{"formula": "Li₂AgSb", "sg": "F-43m", "xc": "r2SCAN meta-GGA", "mean atomic volume [Å³/atom]": 18.1, "measured": "volume = 17.83 Å³/atom (diffraction)"}
{"formula": "(102) ZnBeTe₂ surface", "sg": "I-42d", "xc": "r2SCAN+rVV10", "surface energy [J m⁻²]": 0.50}
{"formula": "TiOsGe", "sg": "Ima2", "xc": "r2SCAN meta-GGA", "E_f [eV/atom]": -0.58}
{"formula": "BaAg2GeTe4", "sg": "I222", "xc": "r2SCAN+rVV10", "magnetic moment per atom [μ_B/atom]": 0.00}
{"formula": "ScCuAl", "sg": "Amm2", "xc": "r2SCAN meta-GGA", "magnetic moment per atom [μ_B/atom]": 0.00}
{"formula": "Ti2Mn3Ge", "sg": "P63/mmc", "case": "(11-22) surface", "xc": "r2SCAN meta-GGA", "surface energy [J m⁻²]": 1.75}
{"formula": "V₆O₅F₁₉", "sg": "Cm", "xc": "r2SCAN+U+rVV10", "density ρ [g cm⁻³]": 3.48}
{"formula": "Ba₂MnTeO₆", "sg": "Fm-3m", "xc": "r2SCAN+U", "theoretical Eg^dir [eV]": 1.56}
{"formula": "HfV₂O₆", "sg": "C2/m", "xc": "HSE06 hybrid DFT", "mean atomic volume [Å³/atom]": 13.6}
{"formula": "C15 ZrZn₂", "sg": "Fd-3m", "xc": "r2SCAN, harmonic", "r2SCAN wavenumber of the lowest Γ-point optical phonon (negative when imaginary) [cm-1]": 116, "r2SCAN wavenumber of the highest optical mode at Γ excluding the non-analytical term [cm-1]": 264, "r2SCAN minimum phonon frequency ω_min over cell-doubling modes (< 0 if imaginary) [cm-1]": 102, "wavenumber of the largest imaginary mode at the r²SCAN level (written as negative, 0 if absent) [cm-1]": 0, "maximum phonon frequency (r2SCAN) [cm-1]": 264, "⟨ωph⟩ (r2SCAN) [cm-1]": 150}
{"formula": "Ca₂SiO₄", "sg": "P-3m1", "xc": "r2SCAN meta-GGA", "density ρ [g cm⁻³]": 2.93, "energy relative to the most stable decomposition products [meV atom⁻¹]": 103, "E_coh [eV/atom]": 6.11, "measured": "density = 2.96 g/cm³ (α, 1773 K, X-ray powder diffraction)"}
{"formula": "AgZn₂AlO₄", "sg": "I-42m", "xc": "HSE06 hybrid DFT", "theoretical Eg^dir [eV]": 2.43}
{"formula": "MnCoCuGe₂", "sg": "Pmma", "xc": "r2SCAN meta-GGA", "E_f [eV/atom]": -0.09}
{"formula": "Zn₃MoN₄", "sg": "Pmn2₁", "xc": "the RPA on the bulk modulus (on r2SCAN's orbitals)", "RPA bulk modulus [GPa]": 154}
{"formula": "TiGaAl", "sg": "I4₁/amd", "xc": "r2SCAN+DMFT at 600 K with a fixed double counting, paramagnetic", "gap in the paramagnetic DMFT spectral function [eV]": 0.0, "DMFT mass renormalization": 1.14, "instantaneous local moment from dynamical mean-field theory [μB]": 1.612}
{"formula": "Sc4Fe4Ge7", "sg": "I4/mmm", "case": "u: 7.6, double counting: fixed, bands: pbesol, kelvin: 600", "xc": "PBEsol+DMFT at 600 K with U = 7.6 eV and a fixed double counting, paramagnetic", "gap in the paramagnetic DMFT spectral function [eV]": 0.0, "DMFT mass renormalization": 2.23, "electronic specific heat coefficient γ per formula unit from dynamical mean-field theory [mJ/(mol K²)]": 105.2, "largest dynamically screened local magnetic moment along a single axis in the paramagnetic phase (DMFT) [μB]": 0.99, "largest DMFT instantaneous local moment m_inst along the spin quantisation axis [μB]": 1.98}
{"formula": "Rb₂BaCl₆", "sg": "P-1", "xc": "r2SCAN+rVV10", "bulk modulus K [GPa]": 20}
{"formula": "Ba₂MgC₆O₆N₆", "sg": "R-3", "xc": "r2SCAN meta-GGA", "theoretical band gap [eV]": 4.75}
{"formula": "Rb2B12H12", "sg": "Fm-3", "xc": "r2SCAN meta-GGA", "theoretical band gap [eV]": 6.02}
{"formula": "SmNiGa4", "sg": "Cmcm", "xc": "GGA-PBEsol", "mean atomic volume [Å³/atom]": 16.9}
{"formula": "MgCdSi₂P₄", "sg": "I-4", "xc": "GW (G₀W₀@HSE06)", "theoretical band gap [eV]": 2.52}
{"formula": "baddeleyite-type ScOF", "xc": "r2SCAN meta-GGA", "E_f [eV/atom]": -4.08}
{"formula": "Co₄AlGe₃", "sg": "R3", "xc": "r2SCAN+DMFT at 600 K with a fixed double counting, paramagnetic", "gap in the paramagnetic DMFT spectral function [eV]": 0.0, "largest DMFT instantaneous local moment m_inst along the spin quantisation axis [μB]": 1.36, "largest dynamically screened local magnetic moment along a single axis in the paramagnetic phase (DMFT) [μB]": 0.26}
{"formula": "MgHfF₆", "sg": "Fm-3m", "case": "element: Mg, temperature: 900, vacancies: 2", "xc": "PET-MAD, by classical dynamics", "remark": "an upper limit", "log₁₀ of the magnesium self-diffusion coefficient (or its upper limit) from molecular dynamics with a universal machine-learning potential at 900 K with 2% of Mg sites vacant [cm²/s]": -7.57, "base-10 logarithm of the magnesium ion conductivity (or its upper limit) at 900 K with 2% vacancies on the magnesium sublattice from molecular dynamics using a universal machine-learning potential [S/cm]": -2.76}